DFT results

At the PBE level, the (11-20) surface of AlBAs2 (R3m) (7.4 Å film) shows an EA of 4.39 eV.

At the r²SCAN+rVV10 level, a 2D form of hafnium platinum sulfide HfPt₂S₆ (C2/m) (2 layers) shows an EA of 4.95 eV.

According to PBE, a (101̄1)-oriented film of tellurium (about 10 Å thick, with S for the outermost Te) has an EA of 5.04 eV.

According to HSEsol, the (110) facet of indium monophosphide (8.3 Å film) has an EA of 3.78 eV. Experimentally, it has an electron affinity of 4.4 eV ((110) face, derived from the photoelectric threshold).